Simulation summary

ordered Sn0.125Si0.875C (Pm), [010]–[100] shear strain: +1.5% by HSE06@PBE -> computed energy band gap 2.41 eV
Al7Te10 (R32), -0.5% biaxial strain in the (10-10) plane by LDA (remark: doubtful: the k-points may have missed a band edge, or a crossing of bands) -> computed energy band gap 1.35 eV
MgSnZn2O4 (C2/m), under an applied pressure of 12 GPa by revPBE+U -> computed energy band gap 0.47 eV
Ruddlesden-Popper Sr2ZrO4 by PBEsol -> computed energy band gap 3.15 eV
CdSiN2 (P3m1) by B3LYP -> computed energy band gap 1.03 eV
NbCrP8 (C2), on the lattice of VCrP8 by TPSS -> computed energy band gap 0.00 eV
NbSeSCl2, sheet, on the lattice of NbSeSBr2 by PBE0@PBE -> computed energy band gap 3.01 eV
Ti3Mo3C2P4 (P-3m1) by r2SCAN -> computed energy band gap 0.00 eV
RuSi (P213), on the lattice of CoSi by r2SCAN -> computed energy band gap 0.25 eV
W2MoO9 (Cmmm) by HSE06@PBE -> computed energy band gap 1.86 eV
SnSiO4 (I41md), on the lattice of GeSiO4 by r²SCAN0 -> computed energy band gap 7.69 eV
Li2ZrMoO6 (R3) by HSE06 -> computed energy band gap 4.55 eV
GeSi3C3Sn (P3m1), (0001) plane strained biaxially by -1.5% by PBEsol -> computed energy band gap 0.00 eV
ordered Cd0.5Zn0.5Se0.5S0.5 (Pmm2), (001) plane strained biaxially by -3% by PBE+D4 -> computed energy band gap 0.88 eV; vs measured: Cd0.5Zn0.5Se0.5S0.5 (wurtzite, P63mc): band gap 2.43 eV (film, 300 K, optical transmission)
Ru5Rh3 (Im-3m) by r²SCAN+rVV10 -> computed energy band gap 0.00 eV
ordered VHfS3.5Se0.5 (P3m1) by PBEsol -> computed energy band gap 0.00 eV